Simulation summary

As measured, unstrained SiO2 (P3221) has a volume of 12.57 Å³/atom (diffraction). PET-OMAD-S (machine-learned potential) predicts that alpha-quartz silicon dioxide (+1.5% biaxial strain in the (0001) plane) has a volume of 13.2 Å³/atom.
Experimentally, unstrained PtSb (P63/mmc) has a volume of 20.10 Å³/atom (diffraction). PET-OMAD-S (machine-learned potential) predicts that NiAs-type PtSb (-2% biaxial strain in the (0001) plane) has a volume of 20.2 Å³/atom.